Calculated properties

DFT (PBE) predicts that Ga2AlSb3 (Cm) has an energy difference ΔE with respect to the Imm2 ordered configuration of -0.249 meV per atom.
DFT-LDA predicts that YGaAlN₃ (Imm2, #44) has a directionally averaged hole effective mass (harmonic mean) of 0.446 m₀.
SCAN gives GeBeSeTe (P-6m2, #187) (remark: doubtful: it includes the strain energy of another functional's geometry) a formation enthalpy of -0.14 eV/atom.
r2SCAN meta-GGA gives a sheet of ordered ZrS₁.₅Se₀.₅ (strained -0.8% along both in-plane axes) (remark: doubtful) an electron band mass of 1.72 m₀.
r2SCAN meta-GGA predicts that Hf₄CN₂ (Cmme, #67) (5 GPa) has a cell volume per atom of 13.2 Å^3/atom.
HSE06@PBE predicts that Ba2PdH6 (Cmce) has a theoretical lowest direct bandgap of 2.251 eV.
HSE06 hybrid DFT predicts that Mn2HfTiO6 (R3) has a theoretical band gap of 3.58 eV.
DFT (PBE) predicts that rutile titanium dioxide (lattice parameters set to MoO₂ values) has an elastic constant C33 of 273.6 GPa, an elastic constant C44 of 99.23 GPa, a Poisson's ratio (Voigt–Reuss–Hill average) of 0.237, a longitudinal wave speed c_L in a polycrystal of 8.309 km s⁻¹, a shear sound speed (polycrystalline) of 4.880 km s⁻¹ and a Θ_D (elastic) of 711.2 K. As measured, unstrained TiO2 (rutile, P42/mnm) has a C33 of 484 GPa (single crystal, 298 K, adiabatic), a C44 of 124 GPa (298 K), a Poisson's ratio of 0.29, a longitudinal speed of sound of 9.27 km/s (polycrystal), a transverse speed of sound of 5.14 km/s (polycrystal, Hill average from single-crystal data) and a Debye temperature of 760 K.
DFT-LDA gives MnCoAgSn (F-43m) (+1.6% uniaxial strain along [111]) a magnetization M of 0.97 μB/atom.
DFT-LDA predicts that Pb₃SnTi₂O₉ (Cm, #8) has a shortest O–neighbor distance in the first coordination shell of 1.807 Å and a distance from oxygen to the furthest atom in its first coordination sphere of 2.094 Å.
MACE-MPA-0 (machine-learned potential) gives ordered K₀.₅Li₀.₅BiO₃ (R3, #146) an elastic constant C44 of 37.32 GPa, a Poisson's ratio (Voigt–Reuss–Hill average) of 0.253, a longitudinal wave speed c_L in a polycrystal of 4.165 km s⁻¹, a shear sound speed (polycrystalline) of 2.395 km s⁻¹ and a Θ_D (elastic) of 325.8 K.
MACE-MPA-0 (machine-learned potential) predicts that cubic tungsten carbide (-1% equibiaxial strain in (110)) has an elastic strain energy of 2.825 meV per atom and a ⟨σ_∥⟩ (tension positive) of -4.540 GPa.
DFT (PBE) predicts that gallium bismuthide (P6₃/mmc, #194) (remark: doubtful: it includes the strain energy of another functional's geometry) has an energy per atom referenced to the CsCl-type structure of 11.56 meV per atom.
DFT (PBEsol) gives KHgSb (P6₃/mmc, #194) a unit-cell parameter a of 4.802 Å, a density ρ of 5.968 g/cm^3 and an average nearest-neighbor distance of 3.097 Å. Experiment gives it a = 4.78, c = 10.22 Å (powder diffraction).
HSE06 hybrid DFT predicts that KLaHf₂O₆ (P4/mmm, #123) has a theoretical lowest direct bandgap of 5.183 eV.
HSE06 hybrid DFT gives ordered AlP₀.₅As₀.₅ (R3m, #160) a theoretical band gap of 2.11 eV.
HSE06 hybrid DFT gives ordered In₀.₅Ga₀.₂₅Al₀.₂₅As (Pmm2, #25) (-1.6% equibiaxial strain in (100)) a theoretical lowest direct bandgap of 1.162 eV.
DFT (PBEsol) gives Mn2SeTe (Cm) (-2% biaxial strain in the (010) plane) a cell volume per atom of 24.9 Å^3/atom.
PET-OMat-S (machine-learned potential) predicts that rock-salt HgTe (Fm-3m) (started as R-3m) has a Θ_D (elastic) of 153.8 K. In experiments on HgTe (zincblende, F-43m), the Debye temperature is 148 K (calorimetric, low-temperature limit).
DFT (PBEsol) predicts that ZnNi₂O₄ (Imma, #74) (under uniaxial strain of -0.75% in the [100] direction) has a DOS near E_F (about ±0.4 eV) of 0.585 states/eV per atom, a largest atomic spin magnetic moment of 0.727 μ_B, an elastic strain energy of 2.929 meV per atom, a uniaxial stress (tension positive) of -0.831 GPa and an electron spin polarization in an energy window around E_F of 0.71 %.
DFT (PBEsol) gives Ru₂Ni (C2/m, #12) (biaxially strained by -1.5% in the (001) plane, cell otherwise fixed) an average nearest-neighbor distance of 2.512 Å, a shortest Ru–neighbor distance in the first coordination shell of 2.514 Å and a distance from ruthenium to the furthest atom in its first coordination sphere of 2.622 Å.
CHGNet 0.3.0+D3(BJ) (machine-learned potential) gives hafnium oxide (P4₂/nmc, #137) (-2% equibiaxial strain in (110)) an elastic strain energy of 8.864 meV per atom and a ⟨σ_∥⟩ (tension positive) of -7.254 GPa.
r2SCAN meta-GGA gives InGaPSb (Pmm2) (+2.4% biaxial strain in the (100) plane, other dimensions held) an elastic strain energy of 13.24 meV per atom and a ⟨σ_∥⟩ (tension positive) of 3.155 GPa.
r2SCAN+SOC gives TaW₂ (Fmmm, #69) a cell volume per atom of 16.5 Å^3/atom.